First-principles data

Q: What does r²SCAN give for YPdGe2 (Cmcm)?
A: The mean ε2 over 800–2500 nm (interband only, no Drude term) is 32.

Q: What does r²SCAN give for Ni5AuGa4 (P4/mmm)?
A: The reflectance at a wavelength of 450 nm is 43 %, the reflectance at a wavelength of 550 nm is 48 %, the reflectance at a wavelength of 633 nm is 56 % and the reflectance at a wavelength of 650 nm is 58 %.

Task: estimate the r2SCAN+rVV10 result for Cs2TcI5Cl (I4mm).
Answer: formation enthalpy -1.12 eV atom⁻¹

Task: estimate the r²SCAN result for Zr2Pd4GaAl (P-3m1).
Answer: bulk resistivity times mean free path along the axis where the product is largest 16.7 ×10⁻¹⁶ Ω m²

Task: estimate the r2SCAN+rVV10 result for Ag2HfBr6 (R-3).
Answer: dNN(Hf–Br) 2.61 Å and dNN(Ag–Br) 2.74 Å

Task: estimate the r2SCAN+rVV10 shifted to the HSE06 gap result for Tl3GdI6 (C2).
Answer: RI at 589 nm (35° from the c axis) 2.11, RI at 589 nm (vibration direction 12° from a) 2.18 and b-axis refractive index at 589 nm 2.20

Task: estimate the r²SCAN result for Zr3Ti2Cu3 (Immm).
Answer: mean Bader basin volume V_Bader of Zr 17.1 Å³, mean Bader basin volume V_Bader of Ti 14.6 Å³ and mean Bader basin volume V_Bader of Cu 19.4 Å³

Q: What does r²SCAN give for ScMg2Sn (P4/mmm)?
A: The rigidity modulus is 46.9 GPa, the Young's modulus is 112 GPa, the Poisson ratio is 0.19, the ρ_calc is 4.07 g/cm3, the B is 60.7 GPa and the elastic anisotropy (universal index) is 0.22.

Q: What does HSE give for tellurium(VI) oxide (P6322)?
A: The theoretical smallest valence-to-conduction band separation at the same k-point is 2.10 eV, the theoretical energy gap including spin-orbit interaction is 1.87 eV and the theoretical Eg^dir (with SOC) is 2.10 eV.
Experimentally, TeO3 (VF3-type rhombohedral (phase I, beta-TeO3), R-3c) has a band gap of 3.25 eV (powder).

Task: estimate the r2SCAN+U result for Mg7FeSi4O16 (P-1).
Answer: CBM effective mass 17.00 m_e

Task: estimate the HSE result for Sr3TaP3O (Pnma).
Answer: theoretical bandgap energy 1.99 eV

Task: estimate the r2SCAN shifted to the HSE06 gap result for Sr2ZnCoO2S2 (P3m1).
Answer: n(E ⊥ c) at 589 nm 2.13 and refractive index for 589 nm light polarised parallel to the c-axis 1.98

Task: estimate the r2SCAN+rVV10 result for Pa2N3Cl (C2/m).
Answer: mean Bader effective charge QB of Pa 2.61 e, mean Bader effective charge QB of N -1.50 e and mean Bader effective charge QB of Cl -0.72 e

Task: estimate the r²SCAN result for Ti7Sn4 (R-3m).
Answer: mean Bader basin volume V_Bader of Ti 13.5 Å³ and mean Bader basin volume V_Bader of Sn 29.2 Å³

Task: estimate the r²SCAN result for pseudobrookite Ga2TiO5.
Answer: number of electrons in occupied 2p states per O atom 4.9 and normalized first moment of the occupied O 2p projected density of states about the VBM -2.27 eV

Task: estimate the r²SCAN result for BiCoSe (P213).
Answer: dNN(Co–Se) 2.45 Å and dNN(Bi–Co) 2.63 Å

Task: estimate the r2SCAN+rVV10 result for MgSc6Te8 (Fm-3m).
Answer: dNN(Sc–Te) 2.92 Å and dNN(Mg–Te) 2.95 Å

Q: What does r²SCAN give for La5Au2Si2 (Cmce)?
A: The mean Bader basin volume V_Bader of La is 24.6 Å³, the mean Bader basin volume V_Bader of Au is 36.2 Å³ and the mean Bader basin volume V_Bader of Si is 30.0 Å³.

Q: What does r²SCAN give for Sr2Ni3Si2 (Pmma)?
A: The colour parameter L* is 76, the CIELAB a* is 2, the colour coordinate b* is 3 and the CIELAB chroma C* is 4.

Task: estimate the r²SCAN result for Sc6AgAl2 (P42/mnm).
Answer: highest spin moment in any atom-centred sphere 0.23 μB and energy of the most stable non-altermagnetic spin configuration with respect to the most stable altermagnetic one -9.1 meV per magnetic atom

Q: What does r2SCAN + spin-orbit coupling give for CaMgOS (Pca21)?
A: The spin-splitting energy ΔE (VB) is 0.00 meV, the valence-band spin-splitting constant is 0.09 eV Å and the conduction-band spin splitting is 0.00 meV.

Task: estimate the r2SCAN+U result for CsNa2CeI6 (R3).
Answer: mean Bader effective charge QB of Cs 0.85 e, mean Bader effective charge QB of Na 0.88 e, mean Bader effective charge QB of Ce 1.89 e and mean Bader effective charge QB of I -0.75 e

Task: estimate the r²SCAN result for VNi5Pt6 (Cmmm).
Answer: g(EF) 0.84 per eV per atom

Q: What does r2SCAN+rVV10 give for Nd2Te5 (Cmcm)?
A: The plasma energy is 5.48 eV, the Fermi velocity vF (rms) is 14.6 ×10⁵ m/s, the bulk resistivity × electron mean free path is 24.1 ×10⁻¹⁶ Ω m², the minimum plasma frequency is 0.13 eV, the maximum plasma frequency is 6.77 eV and the ρ0λ along the best axis is 15.8 ×10⁻¹⁶ Ω m².